Calculations on trigonal SrLuInBr$_6$ (P312) with GGA-PBE yield a mean atomic volume of 39.6 A^3/atom.
With r²SCAN, we obtain for hcp Ca (P63/mmc) a mean atomic volume of 43.4 A^3/atom. As measured, Ca (Fm-3m) has a volume of 43.93 Å³/atom (298 K, diffraction).
Calculations on triclinic CaBeSiO$_4$ (P1) with r²SCAN yield a mean atomic volume of 11.0 A^3/atom.
Calculations on orthorhombic ferrous iodide (Ibam) with r²SCAN+rVV10 yield a mean atomic volume of 35.7 A^3/atom.